We ran DFT-PBEsol on Cu1 Mo2 O8 Y1 (P-1, no. 2) and found that its average volume per atom is 12.5 Å3/atom. In experiments on Cu1 Mo2 O8 Y1 (Pbca), the volume is 14.91 Å³/atom (diffraction).

We ran PET-OMat-S (machine-learned potential) on ordered CdS0.2Se0.2Te0.6 (R3m, no. 160) and found that its average volume per atom is 32.9 Å3/atom.

We ran DFT (r2SCAN) on Cu8AgPd5In6Sn4 (Pm) and found that its average volume per atom is 19.0 Å3/atom.

When gamma-CsPbI3 (Pnma, no. 62) is calculated with DFT (r2SCAN), the average volume per atom is 46.6 Å3/atom. Experiment gives it a volume of 44.51 Å³/atom (295 K, diffraction).

When ordered ZrIBr0.25Cl0.75 (P1, no. 1) is calculated with rVV10, the average volume per atom is 29.2 Å3/atom.

We ran hybrid DFT (HSE06) on Ag1 S8 Sc5 (F-43m, no. 216) and found that its average volume per atom is 22.1 Å3/atom.

When NaAuC2 (P4/mmm) is calculated with r2SCAN+rVV10, the average volume per atom is 17.5 Å3/atom.

We ran SevenNet-0 (machine-learned potential) on In2 Mn1 S6 Zr2 (C2/m, no. 12) (remark: not the ground state) and found that its average volume per atom is 24.4 Å3/atom.

When Ga2PSb (C2/m) is calculated with DFT (r2SCAN), the average volume per atom is 20.1 Å3/atom.

We ran DFT-PBEsol on Ag1 Al1 Ca1 Y1 (F-43m, no. 216) and found that its average volume per atom is 23.7 Å3/atom.

We ran WC on NaSr4B3N6 (Im-3m) and found that its average volume per atom is 15.1 Å3/atom. In experiments on NaSr4B3N6 (Im-3m), the volume is 15.48 Å³/atom (diffraction).

We ran DFT-PBEsol on Hf2 Ir6 Sc3 Zr1 (Cmmm, no. 65) and found that its average volume per atom is 16.7 Å3/atom.